First-principles data

spinel Ge₃N₄, biaxial ε∥ = +0.75%, (001) plane | DFT (PBEsol) | volume: 10 Å³/atom
CsBaI3 (space group Pm-3m) | DFT-LDA | mean electron effective mass: 0.34 m_e
B2 RuAl | DFT (PBEsol) | density of states within about 0.2 eV of the Fermi level: 0.776 states/eV per atom | mean Fermi velocity: 5.674 10⁵ m/s | shear modulus (Hill average): 114.9 GPa | Young's modulus (Hill average): 293.3 GPa | elastic constant C11: 338.5 GPa | elastic constant C12: 158.7 GPa; vs measured: shear modulus 106 GPa (polycrystal, experimental column of Table 8), Young's modulus 267 GPa
PbGeO3 (space group Cm), -2% uniaxial strain along [100] | DFT-LDA | energy relative to the unstrained cell: 1.183 meV/atom | uniaxial stress, positive in tension: -0.942 GPa
Y₃CdAlS₇ (space group P6₃) | DFT (PBEsol) | calculated band gap: 2.1 eV
HfZrNbGeO₈ (space group I4̄) | MACE-MPA-0 (machine-learned potential) | shear modulus (Hill average): 65.39 GPa | Young's modulus (Hill average): 176.7 GPa | elastic constant C11: 370.9 GPa | elastic constant C12: 149.4 GPa | elastic constant C13: 110.0 GPa | elastic constant C33: 309.6 GPa
YAlO₃ (space group R3̄c) | GW (G0W0 from PBE) | calculated band gap: 7.2 eV
TiV₃O₈ (space group P2/m), biaxial ε∥ = +0.5%, (001) plane | rSCAN | density of states within about 0.4 eV of the Fermi level: 0.413 states/eV per atom | spin polarisation near the Fermi level: 99.65 % | largest spin moment on one atom: 1.309 μB
elpasolite Cs₂KInF₆, shear strain of +3% between the [110] and [001] directions | PET-MAD-S 1.6 (machine-learned potential) | energy relative to the unstrained cell: 0.642 meV/atom | shear stress: 0.356 GPa
SnZnTe₂ (space group P4/mmm) | DFT (PBE) | lowest optical phonon at the zone centre (negative if imaginary): -63.86 cm⁻¹
SiO₂ (space group P6₃22), biaxial ε∥ = +1.2%, (0001) plane | DFT (PBE) | lattice constant a: 5.173 Å | lattice constant c: 8.607 Å | density: 2.001 g/cm³ | mean distance to the nearest neighbour: 1.620 Å | shortest distance from O to its first shell of neighbours: 1.615 Å | longest distance from O to its first shell of neighbours: 1.624 Å; vs measured: unstrained SiO2 (phase not stated): density 2.66 g/cm³ (specific gravity); unstrained SiO2 (β-tridymite (intermediate), P6322): a = 5.01 Å
ordered AlSb₀.₂₅As₀.₇₅ (space group P4̄3m), biaxial ε∥ = +2.25%, (001) plane | PET-MAD-S 1.6 (machine-learned potential) | volume: 25 Å³/atom
hcp Re (space group P63/mmc), at 5 GPa | r2SCAN meta-GGA | volume: 15 Å³/atom; vs measured: Re (P63/mmc) at ambient pressure: volume 14.71 Å³/atom (diffraction)
PtTaVS₆, free-standing 2D crystal | MACE-MPA-0 (machine-learned potential) | formation energy: -0.7 eV/atom
high-temperature hexagonal CsCuCl3 (space group P63/mmc), at 3 GPa | DFT (PBEsol) | net magnetic moment: 0.0 μB/atom
BaZnAsF (space group P4/nmm) | LAK | hole mass (harmonic mean over directions): 0.467 m_e